First-principles data

| Formula | Symmetry | System | Method | Calculated energy band gap [eV] | measured |
|---|---|---|---|---|---|
| Ag2 Sc1 Zn1 | Fm3̄m | - | PBEsol | 0.0 | - |
| Al1 Na1 Se2 | I4̄2d | - | PBEsol | 2.5 | - |
| ScSnIO6 | P312 | - | WC | 1.3 | - |
| Bi1 Se1 Y2 | Fd3̄m | in the unit cell of Y₂BiTe | SOGGA | 0.0 | - |
| Lu3 Sb4 Sc1 | Pm3̄m | uniaxially strained by +3% along [111] | r2SCAN | 0.0 | - |
| B4 Co1 Cr6 Fe1 | Amm2 | - | SCAN | 0.0 | - |
| M'-YTaO4 | P2/c | +3.6% shear strain between [010] and [001] | PBEsol | 4.0 | unstrained YTaO4 (P2/c): band gap 5.1 eV (powder, absorption edge and luminescence excitation) |
| Ag2 O6 P1 V1 | C2/m | biaxially strained by -1% in the (100) plane | HSE06 | 3.4 | - |
| Ba2 O6 Pb1 Ti1 | Fm3̄m | biaxially strained by +3% in the (001) plane | GW (G₀W₀@PBE) | 2.1 | - |
| Hf2 Mg2 O8 Sn1 | C2/m | - | GW (G₀W₀@r2SCAN) | 5.9 | - |
| Ca1 O8 P2 Zr1 | C2/m | - | r2SCAN | 4.3 | - |
| ordered In₀.₂₅Al₀.₅Ga₀.₂₅P₀.₇₅As₀.₂₅ | Pm | - | r2SCAN+D3(BJ) | 1.7 | - |
| ordered ZnS₀.₅Se₀.₅ | P4̄m2 | - | PBE0@PBE | 3.5 | - |
| ordered Hf₀.₈Zr₀.₂S₁.₈Te₀.₂ | P3m1 | biaxially strained by +1% in the (0001) plane | r2SCAN+D3(BJ) | 0.0 | - |
| Al2 Cu4 Ni1 | R3̄m | uniaxially strained by +1.6% along [112̄0] | HSE06 | 0.0 | - |
| tetragonal AgInSe₂ | - | uniaxially strained by +1.6% along [001] | B1WC | 0.9 | unstrained AgInSe2 (chalcopyrite, I-42d): band gap 1.24 eV (300 K) |
| Al4 Cu2 Ir1 | Cmmm | external pressure of 3 GPa | AM05 | 0.0 | - |
| As1 B6 P5 | Cm | shear strain of +1.12% between the [001] and [010] directions | evGW@r2SCAN | 1.9 | - |
| Cu2 In3 Pd2 Sn1 | Pmm2 | - | LDA | 0.0 | - |
| Mg3 Rh2 | P3̄m1 | in the unit cell of Rh₂In₃ | HSE12s | 0.0 | - |
| Mo5 Ti3 | P4/mmm | - | HSE12s | 0.0 | - |
| Ca2UP2O10 | C2/m | - | HSE06 | 4.1 | - |
| TiSn3SSe7 | Pm | -1.6% biaxial strain in the (001) plane | r2SCAN+D3(BJ) | 0.0 | - |
| Ru1 Y1 | Pm3̄m | -2.25% strain along [111], no Poisson relaxation | MN12-SX | 0.0 | - |
| B1 Cu2 In1 Se4 | Aem2 | - | optPBE-vdW | 0.0 | - |
| ordered Sb₂Se₁.₂₅S₀.₂₅Te₁.₅ | Cm | uniaxially strained by +1.5% along [100] | HSE06+D3(BJ) | 0.7 | - |
| Ag1 Cu2 Pt1 | P2/m | - | r2SCAN | 0.0 | - |
| Ge1 O3 Zn1 | R3̄c | - | HSE06 | 3.8 | - |
| Ru | - | - | sX-LDA | 0.0 | band gap 0 eV (hexagonal, a metal, no gap) |
| As3 N1 Sc4 | Pm3̄m | - | MS-B86bl | 0.0 | - |
| Cu1 La2 Pd1 | P4/mmm | - | LDA | 0.0 | - |
| CH₇Al₃O | P1̄ | in the unit cell of CH₇Ga₃O | r2SCAN+D3(BJ) | 2.4 | - |